Computed values

## B2 NiAl in Pm-3m
r2SCAN results
lattice constant a: 2.863 Å
density: 6.063 g/cm³
mean distance to the nearest neighbour: 2.479 Å
shortest distance from Al to its first shell of neighbours: 2.479 Å
longest distance from Al to its first shell of neighbours: 2.479 Å
measured: a = 2.88 Å, density 5850 kg/m³

## LaRu2AsP in I4mm
r2SCAN results
lattice constant a: 4.093 Å
lattice constant c: 10.99 Å
density: 8.062 g/cm³
mean distance to the nearest neighbour: 2.526 Å

## GdSnN in P4/nmm, under 2 GPa pressure
PBEsol results
lattice constant a: 4.015 Å
lattice constant c: 7.595 Å
density: 7.865 g/cm³
mean distance to the nearest neighbour: 2.524 Å
shortest distance from Sn to its first shell of neighbours: 3.117 Å
longest distance from Sn to its first shell of neighbours: 3.117 Å

## Zn3S2Te in I-4m2
r2SCAN results
lattice constant a: 4.000 Å
lattice constant c: 16.75 Å
density: 4.808 g/cm³
mean distance to the nearest neighbour: 2.406 Å
shortest distance from Te to its first shell of neighbours: 2.589 Å
longest distance from Te to its first shell of neighbours: 2.589 Å

## KRb3Cl4F4 in Amm2
HSE06 results
lattice constant a: 5.620 Å
lattice constant b: 5.619 Å
lattice constant c: 19.06 Å
density: 2.832 g/cm³
mean distance to the nearest neighbour: 2.421 Å
shortest distance from Cl to its first shell of neighbours: 2.037 Å

## Ta2AlC MAX phase in P6_3/mmc, -3% (11-20) biaxial strain
r2SCAN results
lattice constant a: 3.025 Å
lattice constant c: 13.51 Å
density: 12.11 g/cm³
mean distance to the nearest neighbour: 2.297 Å
shortest distance from C to its first shell of neighbours: 2.138 Å
longest distance from C to its first shell of neighbours: 2.174 Å
measured: unstrained Ta2AlC (MAX phase, P63/mmc): a = 3.07, c = 13.8 Å; unstrained Ta2AlC (P63/mmc): density 11.82 g/cm³ (theoretical density from lattice parameters)

## CaPd2Sn in C2/m
PBEsol results
lattice constant a: 7.913 Å
lattice constant b: 4.566 Å
lattice constant c: 5.250 Å
density: 7.526 g/cm³
mean distance to the nearest neighbour: 2.742 Å
mean distance from Sn to its 6 nearest neighbours: 2.703 Å

## Si7Ge9 in P3m1, +2.4% uniaxial strain along [0001]
r2SCAN results
lattice constant a: 3.908 Å
lattice constant c: 26.50 Å
density: 4.028 g/cm³
mean distance to the nearest neighbour: 2.411 Å
shortest distance from Si to its first shell of neighbours: 2.391 Å
longest distance from Si to its first shell of neighbours: 2.456 Å

## RbClF in I4/mmm
r2SCAN results
lattice constant a: 3.981 Å
lattice constant c: 18.72 Å
density: 3.133 g/cm³
mean distance to the nearest neighbour: 2.420 Å
mean distance from Rb to its 5 nearest neighbours: 2.817 Å

## Ti2Pt2GeSi in R3m
HSE06 results
lattice constant a: 4.164 Å
lattice constant c: 40.82 Å
density: 9.537 g/cm³
mean distance to the nearest neighbour: 2.536 Å

## rutile SnO2, -1% [001] uniaxial strain
r2SCAN results
lattice constant a: 4.783 Å
lattice constant c: 3.176 Å
density: 6.890 g/cm³
mean distance to the nearest neighbour: 2.062 Å
shortest distance from Sn to its first shell of neighbours: 2.062 Å
longest distance from Sn to its first shell of neighbours: 2.066 Å
measured: unstrained SnO2 (P42/mnm): density 6.99 g/cm³; unstrained SnO2 (tetragonal, P42/mnm): a = 4.738, c = 3.187 Å

## InGa2Al3As6 in P3m1
HSE06 results
lattice constant a: 4.056 Å
lattice constant c: 20.05 Å
density: 4.559 g/cm³
mean distance to the nearest neighbour: 2.477 Å
shortest distance from Ga to its first shell of neighbours: 2.472 Å
longest distance from Ga to its first shell of neighbours: 2.481 Å

## stannite Cu2HgSiTe4
HSE06 results
lattice constant a: 6.156 Å
lattice constant c: 11.91 Å
density: 6.373 g/cm³
mean distance to the nearest neighbour: 2.591 Å
mean distance from Cu to its 4 nearest neighbours: 2.593 Å
measured: a = 6.092, c = 11.831 Å (stannite, 300 K), density 6.551 g/cm³ (stannite, 300 K, X-ray)

## Rb3NbSeTe3 in R3m, -1.2% (0001) biaxial strain
r2SCAN results
lattice constant a: 12.46 Å
lattice constant c: 7.402 Å
density: 4.057 g/cm³
mean distance to the nearest neighbour: 2.839 Å
shortest distance from Se to its first shell of neighbours: 2.372 Å
longest distance from Se to its first shell of neighbours: 2.372 Å

## Zn2HfO4 in Pbam
r2SCAN results
lattice constant a: 5.217 Å
lattice constant b: 9.653 Å
lattice constant c: 3.254 Å
density: 7.563 g/cm³
mean distance to the nearest neighbour: 1.961 Å

## InGaAsSb in Pmm2, -1.5% [100] uniaxial strain
r2SCAN results
lattice constant a: 4.246 Å
lattice constant b: 4.335 Å
lattice constant c: 12.37 Å
density: 5.561 g/cm³
mean distance to the nearest neighbour: 2.613 Å
shortest distance from Ga to its first shell of neighbours: 2.509 Å